AgP<sub>2</sub>BiSe<sub>6</sub> in R-3, ultrathin sheet, thickness 1 layer / r²SCAN+D3(BJ) (remark: doubtful) / ionization energy 5.8 eV
rhombohedral Sb<sub>2</sub>Se<sub>3</sub> in R-3m, ultrathin sheet, thickness 1 layer / HSE06+D3(BJ) / calculated smallest direct gap 1.223 eV; vs observed: bulk Sb2Se3 (orthorhombic, Pnma): smallest direct gap = 1.17 eV (298 K)
WSSe, ultrathin sheet / GGA-PBE (remark: doubtful) / electron affinity 3.1 eV
chalcopyrite AgGaTe<sub>2</sub>, (110) face, 11.1 Å thin film / GGA-PBEsol / surface energy 0.3 J/m2
Mn<sub>2</sub>Sb in P4/nmm, (100) face, 7.7 Å thin film / DFT-LDA (remark: not the ground state) / net magnetic moment 1.9 μB/atom
monoclinic CaC<sub>2</sub>-II, (010) face, 8.2 Å thin film / r2SCAN meta-GGA / electron affinity 3.1 eV
MoSeS in P-3m1, Fe<sub>Mo</sub> (next to 6 S), 1 out of 12 / PBE+D3(BJ) / net spin moment of the cell 2.002 μB / largest spin moment on one atom 1.262 μB
InAl<sub>3</sub> in P6<sub>3</sub>/mmc, (0001) face, 5.1 Å thin film / AM05 (remark: doubtful: it includes the strain energy of another functional's geometry) / surface energy 0.6 J/m2
Ge2Bi2Se5 in Cm / GGA-PBEsol / mean electron effective mass 0.13 m_e
Mn<sub>2</sub>CuSn in Ama2 / DFT-LDA / net magnetic moment 1.0 μB/atom
NaH<sub>6</sub>Al<sub>3</sub>Se<sub>2</sub>O<sub>14</sub> in R-3m, Se<sub>i</sub><sup>0</sup>, 26-atom cell, chemical potentials of the pure elements / MS2 (remark: doubtful: it includes the strain energy of another functional's geometry) / formation energy 3.5 eV
TaCo<sub>2</sub>Cu in P3m1, (11-20) face, 5.3 Å thin film / r2SCAN meta-GGA / density of states within about 0.2 eV of the Fermi level 0.746 states/eV per atom / spin polarisation near the Fermi level -42.78 % / largest spin moment on one atom 1.954 μB
SnSi<sub>5</sub> in Fmm2, Ge<sub>Si</sub> (site 6 of 7), 1 out of 30 / GGA-PBEsol / substitution energy 0.0 eV
Mg<sub>3</sub>Cd in Pm-3m / PBE+D3(BJ) / density of states within about 0.2 eV of the Fermi level 0.405 states/eV per atom / mean Fermi velocity 10.37 10⁵ m/s
ScGaAlN<sub>3</sub> in Imm2, (010) face, 4.3 Å thin film / GGA-PBEsol / calculated smallest direct gap 2.023 eV
GaBAs2 in R3m, (11-20) surface, 14.9 Å film / GGA-PBE / ionization energy 4.5 eV
α-SrSi<sub>2</sub> / PET-OMat-S (machine-learned potential) / formation energy -0.3 eV/atom; vs observed: SrSi2 (I41/amd): formation enthalpy = -120.9 kJ/mol (298 K, Knudsen effusion mass spectrometry and weight loss)
KSbO3 in R-3, (10-11) surface, 9.1 Å film / PBEsol+D3 (remark: doubtful: it includes the strain energy of another functional's geometry) / surface energy 1.0 J/m2
Na3AlGeSe in Ima2, (010) surface, 13.8 Å film / HSE06@PBE / calculated smallest direct gap 1.207 eV
WMo<sub>3</sub>Te<sub>3</sub>S<sub>2</sub>Se<sub>3</sub> in Pm / r²SCAN+rVV10 / formation energy -0.6 eV/atom
In4AsP3 in Cm / GGA-PBE / mean distance from P to its 4 nearest neighbours 2.585 Å / mean distance from As to its 4 nearest neighbours 2.641 Å
Ga<sub>2</sub>ScN<sub>3</sub> in P6<sub>3</sub>mc, Cd<sub>Ga</sub> (site 1 of 2), 25% Cd doping / GGA-PBE / lattice constant a 3.351 Å / lattice constant c 16.62 Å / mean distance from the doped site to its 4 nearest neighbours 2.222 Å / change in volume per atom 5.921 %
S in P3<sub>2</sub>21, As<sub>S</sub>, 1 out of 27 / GGA-PBE / lattice constant a 5.035 Å / lattice constant c 4.418 Å / mean distance from the doped site to its 2 nearest neighbours 2.269 Å / change in volume per atom 2.213 %
HfSnS<sub>4</sub>, Cl<sub>S</sub> (next to 2 Hf and 1 Sn) in a sheet, 4.17% Cl doping / GGA-PBE / density of states within about 0.4 eV of the Fermi level 0.079 states/eV per atom